LiHS [Ama2]
functional: optPBE-vdW
formation energy: -0.9 eV/atom
observed: LiHS (phase not stated): formation enthalpy -60.1 kcal/mol (298 K)

Mg3HgSSe3 [Amm2]
functional: LDA
bulk modulus: 56 GPa

TiZrS3Se [Cm]
functional: r²SCAN+D3(BJ)
remark: doubtful
mean electron effective mass: 0.65 m_e

Al4PBiSb2 [R3m, rhombohedral]
functional: PET-MAD-S 1.6 (machine-learned potential)
remark: without LO-TO splitting
highest zone-center phonon frequency: 417 cm-1

cotunnite (PbCl2) [Pnma, orthorhombic]
functional: PBEsol
lattice constant a: 7.539 Å
lattice constant b: 4.485 Å
lattice constant c: 9.066 Å
density: 6.025 g/cm³
mean distance to the nearest neighbour: 2.849 Å
observed: a = 7.608, b = 4.525, c = 9.03 Å (diffraction, on the paper's own axes), density 5.98 g/cm³ (cotunnite)

Hf3Al2B4 [R32, rhombohedral], ε_[1-100] = +1.6%, uniaxial
functional: r2SCAN
mean transverse strain: -0.410 %

RbKCsTiOF5 [Imm2, orthorhombic]
functional: PBEsol
calculated band gap: 4.2 eV

Mg4CuGa [I422], -3% biaxial strain in the (100) plane
functional: LDA
calculated band gap: 0.0 eV

La2Ir2Ni [Immm, orthorhombic]
functional: SCAN
remark: doubtful: it includes the strain energy of another functional's geometry
formation energy: -0.7 eV/atom

BiSAt [P21/m, monoclinic]
functional: PET-MAD-S 1.6+D3(BJ) (machine-learned potential)
remark: doubtful: it relaxed to a cell whose proportions differ from the given one's by over 8%
bulk modulus: 15 GPa

HfPt2Ga [P63/mmc, hexagonal], under biaxial strain of +1.5% in the (11-20) plane, other dimensions fixed
functional: r2SCAN
mean distance to the nearest neighbour: 2.659 Å
shortest distance from Hf to its first shell of neighbours: 2.852 Å
longest distance from Hf to its first shell of neighbours: 3.330 Å

PbZn3TeSe2S [Pm]
functional: PBEsol
formation energy: -0.5 eV/atom

Mg2Cd2HgSeTe4 [Cm, monoclinic], biaxially strained by -2% in the (010) plane
functional: DSH
calculated band gap: 2.0 eV

Zr3Pt4P4 [I-42m]
functional: PBEsol
elastic constant C13: 113.3 GPa
elastic constant C33: 166.5 GPa
elastic constant C44: 51.63 GPa
Poisson's ratio (Hill average): 0.365
longitudinal speed of sound in a polycrystal: 4.450 km/s
transverse speed of sound in a polycrystal: 2.054 km/s

Tl2HSI [P4mm, tetragonal]
functional: r2SCAN
remark: without LO-TO splitting
highest zone-center phonon frequency: 2653 cm-1

SrSn2 [Pnma, orthorhombic]
functional: PET-OMAD-S (machine-learned potential)
formation energy: -0.5 eV/atom

CaSiF6 [Fm-3m, cubic]
functional: HSE06
calculated smallest direct gap: 9.658 eV
shear modulus (Hill average): 28.86 GPa
Young's modulus (Hill average): 75.77 GPa
elastic constant C11: 171.8 GPa
elastic constant C12: 15.29 GPa
elastic constant C44: 12.54 GPa

GeO2 [P1]
functional: HISS
calculated smallest direct gap: 6.948 eV
observed: GeO2 (rutile, P42/mnm): band gap 4.6 eV (single crystal, spectroscopic ellipsometry)

TiNb5Fe4Pd2 [I4/mmm]
functional: MACE-MPA-0 (machine-learned potential)
volume: 15 Å³/atom

CuAsS [P-3m1], -0.8% biaxial strain in the (10-10) plane
functional: PBEsol
remark: without LO-TO splitting
highest zone-center phonon frequency: 357 cm-1

Cu2Ga2SO3 [Cm, monoclinic]
functional: GW (G₀W₀@HSE06)
calculated smallest direct gap: 2.241 eV

ScGaN2 [P3m1, trigonal], ε_[1-100] = -1.5%, uniaxial
functional: PBEsol
volume: 13 Å³/atom

BeZnTe2 [I-42d, tetragonal]
functional: PBEsol
volume: 25 Å³/atom

LiCuHgPbTe4 [I-4, tetragonal]
functional: PBEsol
bulk modulus: 35 GPa

V4SeS7 [R3m, rhombohedral]
functional: rVV10
calculated band gap: 0.0 eV

NaIO3 [R3m]
functional: r2SCAN
remark: doubtful: two programs disagree under PBEsol
birefringence (extraordinary less ordinary index): -0.097

CoGa2 [P4/mmm], +2% biaxial strain in the (110) plane
functional: r2SCAN
volume: 15 Å³/atom

Nb4InGeN2 [P-6m2, hexagonal]
functional: TPSS
density of states within about 0.2 eV of the Fermi level: 0.472 states/eV per atom

NaLiCa2AsP [Pmm2, orthorhombic], SL with (m, n) = (1, 1)
functional: r2SCAN
formation energy: -1.1 eV/atom

BaMgZnGa2 [I-4m2, tetragonal], ε_[110] = -1%, uniaxial
functional: MACE-MPA-0 (machine-learned potential)
remark: without LO-TO splitting
highest zone-center phonon frequency: 208 cm-1

wolframite-type ScTaO4, biaxially strained by +1.5% in the (010) plane
functional: SevenNet-0 (machine-learned potential)
volume: 12 Å³/atom

15R-ZnS, biaxially strained by +0.8% in the (0001) plane
functional: r2SCAN
calculated smallest direct gap: 2.740 eV
observed: unstrained ZnS (sphalerite, F-43m): band gap 3.7 eV (0 K)